Calculated properties

SnSiO4 (space group C2), at 4 GPa | DFT-PBEsol | V/N: 15.1 Å³ per atom
GeSi3 (space group Imm2), +1% biaxial strain in the (010) plane | Tersoff (force field) | E(ε) − E(0): 2.627 meV/atom | mean in-plane normal stress in the tension-positive convention: 2.011 GPa
SnTiCa2O6 (space group P4mm) | DFT-PBEsol | V/N: 12.5 Å³ per atom
simple cubic Sn, at p = 1 GPa | DFT-PBE | Hill shear modulus: 12.54 GPa | VRH-averaged elastic modulus E: 34.79 GPa | elastic stiffness c11: 119.5 GPa | elastic stiffness c12: 17.30 GPa | elastic stiffness c44: 2.08 GPa | VRH Poisson's ratio: 0.387; vs experiment: Sn (I41/amd) at ambient pressure: Young's modulus 45 GPa (293 K); Sn (tetragonal, I41/amd) at ambient pressure: shear modulus 18 GPa (298 K), Poisson's ratio 0.33 (298 K)
MoW2N3 (space group Amm2), ε_biax = -1% in the (001) plane | WC | density of electronic states g(E) within roughly 0.2 eV on either side of the Fermi level: 0.508 states/eV per atom
ordered Hf0.75Zr0.25O2 (space group P-4m2), ε_biax = -2.4% in the (001) plane | GW (G0W0@PBE) | computed electronic band gap: 6.11 eV
LiSbS2 (space group C2/c) | DFT-PBE (remark: doubtful: it includes the strain energy of another functional's geometry) | energy difference ΔE with respect to the P-3m1 phase: -54.08 meV/atom
rock-salt NdSe (space group Fm-3m) | PBE+U (remark: without LO-TO splitting) | highest optical phonon frequency at Γ: 175 cm^-1
ordered In0.5Al0.5 (space group Pm-3m) | SCAN (remark: doubtful) | average band velocity magnitude at E_F: 15.48 10⁵ m/s
ZrCdCSe (space group P3m1), +2% uniaxial deformation along [0001], cell otherwise fixed | DFT (r2SCAN) | E(ε) − E(0): 1.756 meV/atom | uniaxial stress (+ tensile, − compressive): 1.145 GPa
B2 RuAl (space group Pm-3m), -2.4% biaxial strain in the (001) plane | DFT-PBE | density of electronic states g(E) within roughly 0.2 eV on either side of the Fermi level: 0.760 states/eV per atom | average band velocity magnitude at E_F: 5.672 10⁵ m/s | E(ε) − E(0): 16.57 meV/atom | mean in-plane normal stress in the tension-positive convention: -8.369 GPa
GeSi2O6 (space group C222), at p = 12 GPa | DFT-PBE | V/N: 13.6 Å³ per atom
SnPbCO (space group P3m1) | DFT (LDA) | V/N: 18.1 Å³ per atom
ReWO6 (space group P4/mmm), ε_biax = -1.2% in the (001) plane | DFT-PBE | lattice constant a: 3.754 angstrom | c-axis length: 7.616 angstrom | theoretical density: 7.211 g/cm3 | ⟨d_NN⟩: 1.877 angstrom | longest O–neighbour distance in the first coordination sphere: 1.932 angstrom | perpendicular strain ε_⊥ along the (001) normal: 0.185 %
cadmoselite (CdSe) | HSEsol | computed electronic band gap: 1.36 eV; vs experiment: band gap 1.73 eV (wurtzite, at Γ)
SnFeCu2S4 (space group Fmm2), ε_biax = +3% in the (001) plane | SevenNet-l3i5 (machine-learned potential) | V/N: 20.3 Å³ per atom; vs experiment: unstrained SnFeCu2S4 (P-42m): volume 19.84 Å³/atom (diffraction)
FeVN2 (space group P-4m2) | MACE-MPA-0 (machine-learned potential) | V/N: 9.8 Å³ per atom
InGaAsSb (space group P3m1) | PET-OMAD-S (machine-learned potential) | compression modulus: 48 GPa
ω-WB2, ε_biax = -0.8% in the (10-10) plane | rev-vdW-DF2 | density of electronic states g(E) within roughly 0.4 eV on either side of the Fermi level: 0.267 states/eV per atom
SiMoN2F4 (space group Amm2) | GLLB-SC (remark: doubtful) | directional harmonic mean hole mass ⟨1/m_h*⟩⁻¹: 1.845 m_e
PbSi3C3Sn (space group P3m1), ε_biax = -0.8% in the (0001) plane | rev-vdW-DF2 | V/N: 15.0 Å³ per atom
ordered Ba0.75Ca0.25F2 (space group Pm-3m) | HSE06@PBE | computed E_g (direct): 8.169 eV
La2RuAlO6 (space group I4/m), +2.4% uniaxial strain along [001], other dimensions held | DFT-PBE | net spin moment: 0.10 μ_B/atom
MgPbGe2N4 (space group Cm) | DFT (LDA) | directional harmonic mean hole mass ⟨1/m_h*⟩⁻¹: 0.997 m_e